PbFe2O4 (Cc), under +1.5% shear between [010] and [001]; PBE; theoretical band gap Eg: 1.52 eV
A-type Y2O3; PBE0; theoretical band gap Eg: 6.54 eV; vs measured: Y2O3 (Ia-3): band gap = 5.6 eV (approximate value)
wurtzite CdS (P63mc); PBE; theoretical band gap Eg: 1.09 eV; vs measured: band gap = 2.42 eV (wurtzite, at Γ)
CdSnS3 (R32), under +3% shear between [0001] and [11-20]; PBEsol; theoretical band gap Eg: 0.00 eV
InGaP2 (P-4m2), constrained to the InGaAs2 lattice; HSE06+D3(BJ); theoretical band gap Eg: 0.77 eV; vs measured: unstrained InGaP2 (alloy, F-43m): band gap = 1.9 eV (295 K)
LiBiI4 (Imma), (001) biaxial strain, ε∥ = +1%, ε⊥ = 0; r2SCAN; theoretical band gap Eg: 2.00 eV
YSc2N3 (I4/mmm), (001) biaxial strain, ε∥ = +2.4%, ε⊥ = 0; HSEsol; theoretical band gap Eg: 1.00 eV
YMg2 (P6/mmm); revTPSS; theoretical band gap Eg: 0.00 eV